First-principles data

Within DFT-r2SCAN, As4 Au1 Cu3 La2 [P-4m2] is found to have a volume of 19.3 Å³ per atom.
Within DFT-r2SCAN, Ba2 O6 Ti1 Y1 [Fm-3m] is found to have a volume of 14.8 Å³ per atom.
Within DFT-r2SCAN, Ba1 Li4 N2 [I4_1/amd] is found to have a volume of 14.8 Å³ per atom.
Sr3YCrO6 [R-3c] was studied in r²SCAN+U, where its volume equals 14.1 Å³ per atom.
Experiment gives C2H6O6Zn (P21/c) a volume of 9.51 Å³/atom (213 K, diffraction). Within r²SCAN+rVV10, C2H6O6Zn [P21/c] is found to have a volume of 9.1 Å³ per atom.
Within DFT-r2SCAN, Co3 Ga1 Sc2 [R-3m] is found to have a volume of 14.6 Å³ per atom.
Within DFT-r2SCAN, Al1 Fe3 Pd12 [P4/mmm] is found to have a volume of 14.4 Å³ per atom.
In2 Sn1 Te4 Th1 [P2/m] was studied in r²SCAN+rVV10, where its volume equals 34.8 Å³ per atom.
Within DFT-r2SCAN, Cu2 O9 P3 [Cmcm] is found to have a volume of 12.3 Å³ per atom.
MnFe3P2 [Pmc21] was studied in DFT-r2SCAN, where its volume equals 11.3 Å³ per atom.
Fe2 Ga1 Y1 [Pmma] was studied in DFT-r2SCAN, where its volume equals 17.1 Å³ per atom.
Pt1 Sc5 [C2/m] was studied in DFT-r2SCAN, where its volume equals 22.5 Å³ per atom.
Mn1 U6 [I4/mcm] was studied in DFT-r2SCAN, where its volume equals 19.6 Å³ per atom.
CuNiSnO4 [Imma] was studied in r²SCAN+U, where its volume equals 11.4 Å³ per atom.
Within r²SCAN+U+rVV10, Cl6 Fr1 Mo1 [C2/c] is found to have a volume of 28.4 Å³ per atom.
tetragonal Nb5Ge3 was studied in DFT-r2SCAN, where its volume equals 16.8 Å³ per atom.
Within DFT-r2SCAN, Al1 Mg2 [Cmcm] is found to have a volume of 20.0 Å³ per atom.
Experimentally, As3 Cs5 Ge1 (Pnma) has a volume of 39.18 Å³/atom (diffraction). Within r²SCAN+rVV10, As3 Cs5 Ge1 [Pnma] is found to have a volume of 38.4 Å³ per atom.
Within r²SCAN+rVV10, BaPtP [P21/c] is found to have a volume of 24.8 Å³ per atom.
Li1 Na3 Se2 [P-4m2] was studied in DFT-r2SCAN, where its volume equals 24.2 Å³ per atom.
Hf2 In1 W1 [P4/mmm] was studied in DFT-r2SCAN, where its volume equals 20.0 Å³ per atom.
Within DFT-r2SCAN, Bi1 F6 Li1 Rb2 [Fm-3m] is found to have a volume of 16.3 Å³ per atom.
Cu5 Sn1 [C2/m] was studied in DFT-r2SCAN, where its volume equals 13.2 Å³ per atom.
Cl1 Hg2 I3 [Pmm2] was studied in r²SCAN+rVV10, where its volume equals 36.8 Å³ per atom.
BaCo2Ge2 [I4/mmm] was studied in DFT-r2SCAN, where its volume equals 20.2 Å³ per atom.
Au4 Bi1 Pd3 [I4/mmm] was studied in DFT-r2SCAN, where its volume equals 17.7 Å³ per atom.
Within r²SCAN+U, Ag1 Cl6 Co1 Sc1 [P-31c] is found to have a volume of 23.1 Å³ per atom.
BiMnSe3 [P21/m] was studied in r²SCAN+rVV10, where its volume equals 25.3 Å³ per atom.
FrCmPo2 [R-3m] was studied in r²SCAN+rVV10, where its volume equals 43.8 Å³ per atom.
Within DFT-r2SCAN, Ca2 Pd9 Sn3 [Cmcm] is found to have a volume of 18.3 Å³ per atom.
Au2 Y1 [Cmcm] was studied in DFT-r2SCAN, where its volume equals 21.3 Å³ per atom.
Within DFT-r2SCAN, Mo1 Zn7 [Fm-3m] is found to have a volume of 14.3 Å³ per atom.